formula & space group & system & functional & remark & calculated band gap [eV] & measured \\
\hline
Be2Si2BiSb3 & C2 & - & HISS & - & 1.04 & - \\
K2Li2ThO4 & C2/m & -2.25% biaxial strain in (001), no Poisson relaxation & M08-SO & - & 6.84 & - \\
KCuCl2 & I-42d & ε_biax = +1.5% in the (001) plane & HSE & - & 2.98 & - \\
Rb2NaLuF6 & I4/m & - & DD-RSH-CAM & - & 13.27 & - \\
cristobalite-type BAsO4 & - & ε_biax = +1.2% in the (110) plane & HLE16 & - & 5.04 & - \\
CsYS2 & R-3m & - & r²SCAN & - & 2.54 & - \\
β-CoAl & - & under +1.5% shear between [001] and [110] & HSEsol & - & 0.00 & unstrained CoAl (Pm-3m): band gap 0 eV (metallic, no gap) \\
Mg5SSe4 & I4/mmm & -0.75% biaxial strain in the (001) plane & BEEF-vdW & - & 2.05 & - \\
Zn4SSeTe2 & I-42m & - & r²SCAN & - & 1.47 & - \\
Ga2AlSbAs2 & Cm & - & HSE & - & 1.35 & - \\
V3Mo2 & R-3m & - & GGA-PBEsol & - & 0.00 & - \\
CsPbTlCl6 & P312 & ε_biax = +2% in the (11-20) plane & r²SCAN & - & 2.39 & - \\
In3Ga3AlSb7 & R3m & - & HSE & - & 0.28 & - \\
NbW4Mo & C2/m & pressurized to 4 GPa & HSE & - & 0.00 & - \\
Cd3ZnO4 & I4/mmm & - & vdW-DF & - & 0.00 & Cd3ZnO4 (alloy, Fm-3m): optical gap 2.8 eV \\
Cu2SiTeS2 & Cc & - & HSE & - & 0.29 & - \\
Zn2MnI6 & P-31m & - & HISS & - & 3.18 & - \\
CaAl2SiSn & P3m1 & - & HSE & - & 0.00 & - \\
LaGaOTe2 & Pca21 & on the lattice of LaGaOSe2 & r²SCAN & - & 0.16 & - \\
r-BS & R-3m & - & r2SCAN+rVV10 & - & 2.23 & band gap 3.1 eV (rhombohedral layered r-BS, powder, 300 K, UV-visible absorption spectroscopy) \\
CdZn3S3Se & R3m & - & sX-LDA & - & 2.17 & - \\
InS & Pnnm & ε_biax = -1.2% in the (100) plane & r2SCANh & doubtful: the result may owe much to the strain of another method's geometry & 2.50 & unstrained InS (Pnnm): band gap 1.9 eV (single crystal, 300 K, optical measurements) \\
Hf2RuZn & P4/mmm & - & PBEsol+DMFT & - & 0.00 & - \\
BaSrCu2S2F2 & P4mm & - & LDA & - & 1.47 & - \\